| crystal | space group | system | theory | formation energy [eV per atom] | experimental value |
|---|---|---|---|---|---|
| Ba3Pt2Sb3 | P-62m | - | r²SCAN | -1.08 | - |
| rhombohedral VCaO2 | R-3m | - | HSE | -2.73 | - |
| Sc2In2N | R-3m | - | r²SCAN | -1.05 | - |
| tetragonal In2Ag7Mg3 | I4/mmm | - | r²SCAN | -0.15 | - |
| orthorhombic EuH2 | Pnma | - | r²SCAN | -0.69 | - |
| orthorhombic ScMn2O5 | Cmcm | - | r²SCAN | -2.57 | - |
| monoclinic SnNiNa2O4 | P2/m | - | r²SCAN+U | -1.80 | - |
| triclinic HoSbO4 | P-1 | - | r²SCAN | -2.64 | - |
| Y16Al15VO48 | P-1 | - | r²SCAN0 | -3.70 | - |
| L12 Pt3Sc | Pm-3m | - | GGA-PBEsol | -1.07 | formation enthalpy = -380 kJ/mol, or -0.98 eV/atom |
| triclinic CoSb3C8N8H20F24 | P1 | - | r²SCAN+rVV10 | -1.19 | - |
| tetragonal CdMgGe2P4 | I-4 | - | r²SCAN | -0.29 | - |
| tetragonal TiCaO3 | I4/mcm | - | r²SCAN+rVV10 | -3.51 | TiCaO3 (Pnma): formation enthalpy = -1660.6 kJ/mol, or -3.4422 eV/atom (298 K) |
| huntite-type TbAl3B4O12 | - | - | r²SCAN | -3.09 | - |
| alpha-PbO2-type GeO2 | - | - | r²SCAN | -1.78 | GeO2 (phase not stated): formation enthalpy = -538 kJ/mol (298 K) |
| cubic Pt2Li | Fd-3m | NM calculation | r²SCAN | -0.47 | - |